Simulation summary

DFT-r2SCAN gives Ag2In (P63/mmc) a mean atomic volume of 19.1 A^3/atom.
DFT-PBE predicts that zinc-blende GaAs (F-43m) has a mean atomic volume of 23.7 A^3/atom. When it is measured, the volume is 22.59 Å³/atom (diffraction).
PET-MAD-S 1.6+D3(BJ) (machine-learned potential) predicts that ordered As2S2Te0.5Se0.5 (Imm2, no. 44) (-1.5% strain applied along the [100] axis) has a mean atomic volume of 27.6 A^3/atom.
DFT-r2SCAN predicts that TaNb2W3C5 (Cm, no. 8) (under biaxial strain of -2% in the (010) plane) has a mean atomic volume of 11.4 A^3/atom.
rVV10 gives CdSn5S6 (Pm, no. 6) (remark: doubtful) an effective mass of electrons of 0.34 mₑ.
DFT-HSE06 gives rutile-type FeF2 (under biaxial strain of +1% in the (001) plane) a theoretical lowest direct bandgap of 3.922 eV and a max. atomic spin moment m_s of 3.726 μB. Measurements on unstrained FeF2 (rutile, P42/mnm) find an ordered moment of 3.93 μB (single crystal, for Fe, high-energy nonresonant magnetic x-ray diffraction).
PBE+D3(BJ) predicts that ordered NbW0.5Mo0.5Se4 (Imm2, no. 44) (under biaxial strain of -3% in the (010) plane) has a theoretical band gap of 0.00 eV.
PW91 gives TiVO4 (I-4m2, no. 119) a near-Fermi-level density of states (DOS, window half-width ≈ 0.2 eV) of 0.529 states/eV per atom, a spin polarization near the Fermi level of 97.95 % and a max. atomic spin moment m_s of 0.992 μB.
DFT-PBE predicts that PbMgS2 (R-3m, no. 166) has a m_h* (harmonic average over directions) of 0.337 mₑ.
DFT-r2SCAN predicts that ZnN4H8Br2 (C2/m) (+2% biaxial strain in the (001) plane) (remark: doubtful) has a m_h* (harmonic average over directions) of 1.420 mₑ.
WC gives IrRhAl (Pmmm, no. 47) a theoretical band gap of 0.00 eV.
DFT-PBEsol gives KBeN (Cmce, no. 64) a Debye temperature from elastic constants of 585.3 K.
revPBE predicts that an ultrathin sheet of ordered Mo0.75W0.25Se2 has an ionisation energy of 4.96 eV.
GFN1-xTB (tight binding) gives PbSi5C6 (P3m1, no. 156) (under biaxial strain of +1.6% in the (10-10) plane, other dimensions fixed) an energy difference ΔE with respect to the unstrained lattice of 8.545 meV atom⁻¹ and an average in-plane stress (tensile positive) of 6.803 GPa.
MACE-MPA-0 (machine-learned potential) gives Ag3In2Sn (P4/mmm, no. 123) (+2.25% strain applied along the [100] axis) a mean atomic volume of 21.8 A^3/atom.
Stillinger-Weber (force field) predicts that ordered CdS0.5Se0.5 (P63mc, no. 186) has a mean atomic volume of 26.2 A^3/atom.
PET-OMat-S (machine-learned potential) gives AlCu (R-3m) a mean atomic volume of 13.6 A^3/atom. As measured, AlCu (C2/m) has a volume of 14.03 Å³/atom (diffraction).
PET-MAD-S 1.6 (machine-learned potential) gives ordered PbS0.5Se0.5 (R-3m, no. 166) a min. optical phonon freq. at Γ (imag. as negative) of 45.90 cm^-1.
DFT-PBE gives thortveitite (Sc2Si2O7) (C2/m) (+1% biaxial strain in the (001) plane) a cell parameter a of 6.626 Å, a cell length b of 8.673 Å, a c of 4.697 Å, a density of 3.262 g/cm3, a mean nearest-neighbor separation of 1.728 Å and a minimum first-shell coordination distance d_min of Sc of 2.112 Å. Experimentally, Sc2Si2O7 (C2/m) has a = 6.503, b = 8.498, c = 4.682 Å (structure refinement, on the paper's own axes). Experimentally, unstrained Sc2Si2O7 (thortveitite, C2/m) has a density of 3.3 g/cm³.
DFT-PBE gives Cu3AsS4 (Pmn21, no. 31) (under biaxial strain of -1% in the (001) plane) a distance from Cu to its farthest first-shell neighbor of 2.316 Å and a strain component in the direction normal to (001) of 0.567 %.
DFT-PBEsol gives In2AsF (P4/nmm, no. 129) a cell parameter a of 3.903 Å, a c of 11.40 Å, a density of 6.185 g/cm3 and a mean nearest-neighbor separation of 2.599 Å.
MACE-MPA-0 (machine-learned potential) gives hexagonal Ni2In (P63/mmc) a mean atomic volume of 14.1 A^3/atom. Experimentally, it has a volume of 12.97 Å³/atom (diffraction).
DFT-PBEsol predicts that GdLaAg4Sn4 (P4mm, no. 99) (under biaxial strain of -1% in the (110) plane) has a magnetization M of 0.69 μB per atom.
rigid-ion Morse (force field) predicts that Mg3Al2O6 (R3m, no. 160) (under biaxial strain of +1.6% in the (0001) plane) has an energy difference ΔE with respect to the unstrained lattice of 4.973 meV atom⁻¹ and an average in-plane stress (tensile positive) of 4.636 GPa.